At the PBEsol level, rhombohedral Ba5Bi2O9Br2 in R32, rhombohedral shows a V/N of 22.3 Å³ per atom.

At the r²SCAN+rVV10 level, CuCrTeSe in P3m1 shows a V/N of 19.4 Å³ per atom.

According to PBE, cubic V6BeP in Pm-3, cubic has a V/N of 12.4 Å³ per atom.

At the r²SCAN level, tetragonal Hf2PdSb3 in P-4m2, tetragonal shows a V/N of 22.1 Å³ per atom.

At the r²SCAN level, orthorhombic ordered Na2.5Li0.5Sb in Pmmn, orthorhombic shows a V/N of 27.4 Å³ per atom.

According to r²SCAN, WMo3O12 in Pm has a V/N of 13.0 Å³ per atom.

At the HSEsol level, rhombohedral TlLuSe2 in R-3m, rhombohedral shows a V/N of 27.1 Å³ per atom.

At the HSE06 level, tetragonal Na2PtH4 in P4/mmm, tetragonal shows a V/N of 12.9 Å³ per atom. When Na2PtH4 (I4/mmm) is measured, the volume is 13.49 Å³/atom (diffraction).

At the r²SCAN level, tetragonal CuFeSe2 in P-42m, tetragonal shows a V/N of 20.8 Å³ per atom. Measurements on CuFeSe2 (P-42c) find a volume of 21.12 Å³/atom (diffraction).

According to HSE06, rhombohedral NiCl2 in R-3m, rhombohedral has a V/N of 23.4 Å³ per atom. Experimentally, NiCl2 (R-3m) has a volume of 20.31 Å³/atom (diffraction).

According to r²SCAN, monoclinic LaAgAs2 in P2_1/m, monoclinic (no spin) has a V/N of 23.0 Å³ per atom.

At the r²SCAN level, FeCo2Ir2 in R-3m shows a V/N of 12.7 Å³ per atom.

At the PBE level, Rb5GaSe4 in Cmc21 (no spin) shows a V/N of 40.8 Å³ per atom.

According to PBE, Ni6CuB3 in P63mc has a V/N of 9.3 Å³ per atom.

According to rev-vdW-DF2, rhombohedral CuSn2P2 in R-3m, rhombohedral has a V/N of 20.2 Å³ per atom.

At the r²SCAN+rVV10 level, monoclinic Na3BP2 in C2/c, monoclinic shows a V/N of 22.2 Å³ per atom. Experimentally, Na3BP2 (P21/c) has a volume of 23.12 Å³/atom (diffraction).

According to r²SCAN, orthorhombic PdPS in Cmc2_1, orthorhombic has a V/N of 19.0 Å³ per atom.

According to r²SCAN+rVV10, orthorhombic ordered TlBr0.5Cl0.5 in Pmn2_1, orthorhombic has a V/N of 31.1 Å³ per atom.

At the r²SCAN+D4 level, monoclinic I2O5 in C2/c, monoclinic shows a V/N of 16.5 Å³ per atom.

At the r²SCAN level, tetragonal Li2InAlS4 in I-4, tetragonal shows a V/N of 21.3 Å³ per atom.

At the PBE level, tetragonal Ba2Sb in I4/mmm, tetragonal shows a V/N of 49.8 Å³ per atom.

At the r²SCAN+U level, Co19O20 in P1 shows a V/N of 12.1 Å³ per atom.

According to r²SCAN+D4, SbSe2Br7 in P21/m has a V/N of 32.0 Å³ per atom.

At the r²SCAN+U+rVV10 level, Rb3Mn2F9 in Cm shows a V/N of 16.1 Å³ per atom.

According to HSE06, cubic Tl2PtF6 in Fm-3m, cubic has a V/N of 19.1 Å³ per atom.

At the r²SCAN+U level, triclinic CoF in P1, triclinic shows a V/N of 13.4 Å³ per atom.

According to r²SCAN+rVV10, tetragonal K2MgSiSe4 in I-42m, tetragonal has a V/N of 26.0 Å³ per atom.

According to HSE06, Ag2Fe2TeSe3 in C2 has a V/N of 25.9 Å³ per atom.

According to PBEsol, Mg12ZrAl16 in I-43m has a V/N of 19.1 Å³ per atom.

At the r²SCAN level, hexagonal Ti2InN in P6_3/mmc, hexagonal shows a V/N of 14.3 Å³ per atom.

According to HSEsol, KCdP in P4/nmm has a V/N of 25.0 Å³ per atom.

According to r²SCAN, rhombohedral SrSn3 in R-3m, rhombohedral has a V/N of 29.7 Å³ per atom.